Computed values

compound  symmetry  system  theory  remark  result  observed
CsRbPdSi2  P3m1  -  HSE12  -  computed minimum vertical band gap 1.128 eV; mh* (harmonic average over directions) 0.645 m_0  -
Hg2 S1 Se3 Zn2  P3m1  (0001) in-plane biaxial strain of +1.6%  HSE06  -  computed minimum vertical band gap 0.807 eV; strain energy 3.815 meV atom⁻¹; mean biaxial stress (tension positive) 1.573 GPa  -
Al2 As1 Ga3 N1 P3  C2221  (001)-plane biaxial strain: +1.5%, cell clamped out of plane  PBEsol  -  computed minimum vertical band gap 0.965 eV  -
Cl5 Na2 Tl1  I4mm  -  B3PW91  -  computed minimum vertical band gap 3.983 eV; median ħω of optical transitions 10.57 eV  -
Br1 Sb1 Se1  P63mc  -  DSH  -  computed minimum vertical band gap 1.635 eV  -
C2H6N10O2  P-1  (001)-plane biaxial strain: +2%, cell clamped out of plane  B1WC  -  computed minimum vertical band gap 4.724 eV  -
α-CO  -  uniaxially strained by -2.4% along [001]  DD-RSH-CAM  doubtful: the cells may differ in a second way, such as a distortion that only some of them made, so their differences needn't come from the stated change  computed minimum vertical band gap 12.93 eV  -
O3 Sc2  Pbca  -  GW (G₀W₀@r²SCAN)  -  computed minimum vertical band gap 6.364 eV  O3 Sc2 (Ia-3): band gap 6.3 eV
Pb2ZrSnO6  Pmm2  -  HSE06  -  computed minimum vertical band gap 3.923 eV; mh* (harmonic average over directions) 0.880 m_0  -
As2 Na5 Rb1  Immm  (010) in-plane biaxial strain of -0.5%  PBE0  -  computed minimum vertical band gap 0.904 eV  -
C20H13Br2Sb  P-1  -  CAM-B3LYP  -  computed minimum vertical band gap 6.560 eV  -
Br  I-43m  -  GLLB-SC  -  computed minimum vertical band gap 2.590 eV  -
C18H14N2S4  P21/c  +1% biaxial strain in the (100) plane  mTASK  -  computed minimum vertical band gap 2.892 eV  -
Ge1 Pb4 S2 Se3  R-3m  (11-20) in-plane biaxial strain of -1.5%  HSE06  -  computed minimum vertical band gap 0.583 eV; strain energy 4.228 meV atom⁻¹; mean biaxial stress (tension positive) -1.729 GPa  -
Hg2 Mg1 Te4 Zn1  Pmm2  uniaxial ε_[001] = -3%, ε⊥ = 0  r2SCAN  -  computed minimum vertical band gap 0.851 eV  -
Mo1 O6 W1  -  nanosheet, under an in-plane biaxial strain of -0.8%  HSE12s  -  computed minimum vertical band gap 3.899 eV; mh* (harmonic average over directions) 1.059 m_0; strain energy 1.856 meV atom⁻¹; mean in-plane 2D stress (positive = tensile) -1.783 N/m  -
Cs3Rb2CuSbP  R3m  -  LC-ωPBE  -  computed minimum vertical band gap 6.263 eV  -
Ag3 Hf1 Na1 Te4  P-43m  -  LDA  -  computed minimum vertical band gap 2.024 eV  -
C4H12I4N2  P-1  at a pressure of 9 GPa  GW (G₀W₀@r²SCAN)  -  computed minimum vertical band gap 3.199 eV  -
Sb3AsN12  R3m  -  HSE06  -  computed minimum vertical band gap 1.402 eV  -
YbLa2O4I  P4/mmm  +1% biaxial strain in the (001) plane  HSE06  4f levels left out  computed minimum vertical band gap 3.936 eV; strain energy 2.530 meV atom⁻¹; mean biaxial stress (tension positive) 1.976 GPa  -
Se1 Sn1 Te1  -  nanosheet, under an in-plane biaxial strain of +3%  HSE06  -  computed minimum vertical band gap 0.946 eV  -
B4BiAsSb2  Amm2  +1.6% biaxial strain in the (001) plane  B3PW91  -  computed minimum vertical band gap 1.407 eV; median ħω of optical transitions 5.748 eV  -
O7 Sr2 Ta2  Cmc21  uniaxially strained by -1.5% along [010]  r2SCAN  -  computed minimum vertical band gap 3.523 eV  unstrained O7 Sr2 Ta2 (Cmcm): band gap 4.5 eV
Cd1 Pb1 Se2  P3m1  at a pressure of 8 GPa  HSE06  -  computed minimum vertical band gap 1.401 eV; mh* (harmonic average over directions) 0.669 m_0  -
As1 Cd2 Cs4 Mg2 Sb3  Fmm2  at a pressure of 1 GPa  PBE0-1/3  -  computed minimum vertical band gap 2.062 eV  -
Ca1 Mn1 Sb2  P4/nmm  (001)-plane biaxial strain: +3%, cell clamped out of plane  HSE06  doubtful: the gap is so narrow that the bands may be crossed or inverted  computed minimum vertical band gap 0.598 eV  -
Br2 Sn1  Pnma  uniaxially strained by +3% along [001]  DD-r²SCANH  -  computed minimum vertical band gap 3.565 eV  unstrained Br2 Sn1 (Pnma): band gap 3.4 eV
C20H10N2  P-1  at 2 GPa  RS-DDH  -  computed minimum vertical band gap 1.929 eV  -
N2 S1 Ti2  Cmc21  -  GW (G₀W₀@r²SCAN)  -  computed minimum vertical band gap 2.762 eV  -
B3 Ga4 N7  R3m  -  HSE06  -  computed minimum vertical band gap 4.049 eV; mh* (harmonic average over directions) 0.544 m_0  -
B2 Ba1 O6 Pb1  R-3  -  r²SCAN+D3(BJ)  -  computed minimum vertical band gap 3.136 eV  -